* NbAlO4 (P21, #4): DFT-PBE mass per unit volume 5.066 g/cm3, mean NN distance 1.914 angstrom, unit-cell edge length a 4.934 angstrom, lattice constant b 4.756 angstrom, unit-cell parameter c 5.179 angstrom, conventional unit-cell parameter β 97.31 °
* ZrTa2HfSi4 (Pmm2, #25): DFT-PBE mass per unit volume 9.032 g/cm3, mean NN distance 2.735 angstrom, unit-cell edge length a 3.053 angstrom, lattice constant b 8.548 angstrom, unit-cell parameter c 5.240 angstrom, average distance from the Zr site to its 12 nearest neighbors 2.933 angstrom
* CsCl-type CdCa: DFT-PBE mass per unit volume 4.491 g/cm3, mean NN distance 3.321 angstrom, unit-cell edge length a 3.835 angstrom, average distance from the Ca site to its 8 nearest neighbors 3.321 angstrom [measured: a = 3.83 Å (bcc)]
* WP (P-6m2, #187): DFT-PBE mass per unit volume 12.17 g/cm3, mean NN distance 2.468 angstrom, unit-cell edge length a 3.244 angstrom, unit-cell parameter c 3.215 angstrom, average distance from the W site to its 6 nearest neighbors 2.468 angstrom [measured: WP (MnP type, Pnma): density 12.06 g/cm³ (direct density measurement)]
* HfAl4MgN6 (Cm, #8): DFT-PBEsol mass per unit volume 4.781 g/cm3, mean NN distance 1.911 angstrom, unit-cell edge length a 5.617 angstrom, lattice constant b 9.752 angstrom, unit-cell parameter c 5.006 angstrom, conventional unit-cell parameter β 90.06 °
* Sc2In2GaN5 (R3m): DFT-PBEsol mass per unit volume 6.699 g/cm3, mean NN distance 2.233 angstrom, unit-cell edge length a 3.190 angstrom, unit-cell parameter c 38.75 angstrom, average distance from the Ga site to its 6 nearest neighbors 2.180 angstrom
* Fe2EuAs2 (I4/mmm, #139): DFT-PBEsol mass per unit volume 8.578 g/cm3, mean NN distance 2.451 angstrom, unit-cell edge length a 3.931 angstrom, unit-cell parameter c 10.36 angstrom, average distance from the Eu site to its 16 nearest neighbors 3.188 angstrom [measured: a = 3.916, c = 12.104 Å (single crystal, 295 K, single-crystal X-ray diffraction)]
* GdRu2Ge2 (I4/mmm): DFT-PBEsol mass per unit volume 9.592 g/cm3, mean NN distance 2.581 angstrom, unit-cell edge length a 4.212 angstrom, unit-cell parameter c 9.848 angstrom, average distance from the Ge site to its 5 nearest neighbors 2.444 angstrom [measured: a = 4.232, c = 9.88 Å (single crystal, 300 K, single-crystal X-ray diffraction)]
* β-Sn3N4: DFT (LDA) mass per unit volume 6.027 g/cm3, mean NN distance 2.016 angstrom, unit-cell edge length a 8.766 angstrom, unit-cell parameter c 3.413 angstrom, average distance from the Sn site to its 4 nearest neighbors 2.027 angstrom [measured: Sn3N4 (γ, spinel, Fd-3m): density 7.42 g/cm³]
* PbCrSr2O6 (Fm-3m, #225): DFT-r2SCAN mass per unit volume 6.743 g/cm3, mean NN distance 2.119 angstrom, unit-cell edge length a 8.054 angstrom, average distance from the Pb site to its 6 nearest neighbors 2.117 angstrom
* SnZrBa2O6 (P4/mmm, #123): DFT-PBEsol mass per unit volume 6.735 g/cm3, mean NN distance 2.242 angstrom, unit-cell edge length a 5.857 angstrom, unit-cell parameter c 4.172 angstrom, average distance from the Ba site to its 5 nearest neighbors 2.931 angstrom
* GeScSbS4 (R3m, #160): rev-vdW-DF2 mass per unit volume 3.925 g/cm3, mean NN distance 2.570 angstrom, unit-cell edge length a 3.752 angstrom, unit-cell parameter c 38.27 angstrom, average distance from the Sc site to its 6 nearest neighbors 2.599 angstrom
* TiN, biaxial ε∥ = -3%, (001) plane: DFT (LDA) mass per unit volume 5.921 g/cm3, mean NN distance 2.026 angstrom, minimum first-shell coordination distance d_min of N 2.026 angstrom, maximum distance from N to its first-shell neighbors 2.114 angstrom, (001) out-of-plane strain 1.221 % [measured: unstrained TiN (Fm-3m): density 5.39 g/cm³]
* Hf3Pb3N8 (Imm2, #44): DFT-PBE mass per unit volume 10.21 g/cm3, mean NN distance 2.181 angstrom, unit-cell edge length a 6.582 angstrom, lattice constant b 6.587 angstrom, unit-cell parameter c 9.525 angstrom, avg. 1NN shell distance (Pb site) 2.303 angstrom
* TaZrGe2 (Pmm2, #25): DFT-PBEsol mass per unit volume 9.809 g/cm3, mean NN distance 2.774 angstrom, unit-cell edge length a 3.049 angstrom, lattice constant b 4.322 angstrom, unit-cell parameter c 5.364 angstrom, average distance from the Zr site to its 12 nearest neighbors 2.949 angstrom
* Hg6CdSe3Te4 (R3m, #160): DFT-r2SCAN mass per unit volume 7.429 g/cm3, mean NN distance 2.756 angstrom, unit-cell edge length a 4.537 angstrom, unit-cell parameter c 77.63 angstrom, average distance from the Hg site to its 4 nearest neighbors 2.772 angstrom
* Sn2ScCuO6 (Pmm2, #25): DFT-PBEsol mass per unit volume 6.018 g/cm3, mean NN distance 2.038 angstrom, unit-cell edge length a 3.216 angstrom, lattice constant b 7.632 angstrom, unit-cell parameter c 4.969 angstrom, average distance from the Sc site to its 8 nearest neighbors 2.286 angstrom
* Ga2CO (P-6m2): DFT (LDA) mass per unit volume 6.190 g/cm3, mean NN distance 1.994 angstrom, unit-cell edge length a 3.454 angstrom, unit-cell parameter c 4.348 angstrom, average distance from the Ga site to its 5 nearest neighbors 2.066 angstrom
* TaAlO4 (I41md, #109): DFT-PBE mass per unit volume 7.098 g/cm3, mean NN distance 1.919 angstrom, unit-cell edge length a 6.534 angstrom, unit-cell parameter c 5.960 angstrom, shortest Al nearest-neighbor distance 1.901 angstrom [measured: TaAlO4 (alumotantite, Pbcn): density 7.47 g/cm³]
* Ga3B3N5P (P3m1, #156): rev-vdW-DF2 mass per unit volume 3.472 g/cm3, mean NN distance 1.753 angstrom, unit-cell edge length a 3.036 angstrom, unit-cell parameter c 20.52 angstrom, average distance from the P site to its 3 nearest neighbors 1.753 angstrom
* B2 HfCo (Pm-3m, #221): DFT-PBEsol (remark: not the ground state) mass per unit volume 13.18 g/cm3, mean NN distance 2.688 angstrom, unit-cell edge length a 3.104 angstrom, average distance from the Hf site to its 8 nearest neighbors 2.688 angstrom [measured: a = 3.165 Å (primitive cubic, powder, mechanically alloyed)]
* Sc2BiN3 (Immm, #71): DFT-PBE mass per unit volume 7.032 g/cm3, mean NN distance 2.257 angstrom, unit-cell edge length a 3.306 angstrom, lattice constant b 4.805 angstrom, unit-cell parameter c 10.13 angstrom, average distance from the Bi site to its 6 nearest neighbors 2.488 angstrom
* SnTaS2Se2 (P3m1, #156): rev-vdW-DF2 mass per unit volume 6.420 g/cm3, mean NN distance 2.580 angstrom, unit-cell edge length a 3.597 angstrom, unit-cell parameter c 12.04 angstrom, average distance from the Ta site to its 6 nearest neighbors 2.573 angstrom
* Na2Cs2OBr2 (I4/mmm, #139): PBE+D3(BJ) mass per unit volume 3.204 g/cm3, mean NN distance 2.560 angstrom, unit-cell edge length a 5.957 angstrom, unit-cell parameter c 14.24 angstrom, average distance from the Cs site to its 2 nearest neighbors 2.978 angstrom